Within DFT-HSE06, Zr3Pt2 (space group P-3m1) is found to have a V/N of 21.6 Å³/atom.

FLu₂NSe (space group C2/m, #12) was studied in DFT-PBEsol, where its V/N equals 17.0 Å³/atom.

Within DFT-HSE06, Al₂B₃N₄P (space group Imm2, #44) is found to have a calculated E_g of 1.97 eV.

Within rVV10, Hf₂PtSSe₅ (space group P3m1, #156) is found to have a second-order elastic constant C33 of 39.14 GPa, a second-order elastic constant C44 of 12.16 GPa and a Voigt-Reuss-Hill Poisson ratio ν_VRH of 0.244.

ordered In₀.₂₅Al₀.₇₅N (space group Amm2, #38) (-2.4% uniaxial strain along [100]) was studied in B1WC, where its calculated E_g equals 3.02 eV.

Within DFT (LDA), BaLiP (space group Cmcm, #63) is found to have a V/N of 24.2 Å³/atom.

Within DFT (LDA), Be₃O₄Zn (space group I4̄2m, #121) is found to have a V/N of 7.7 Å³/atom.

Within HISS, NiAs-type CuSn (-1% biaxial strain in the (0001) plane) is found to have a V/N of 18.4 Å³/atom. In experiments on unstrained CuSn (P63/mmc), the volume is 19.33 Å³/atom (diffraction).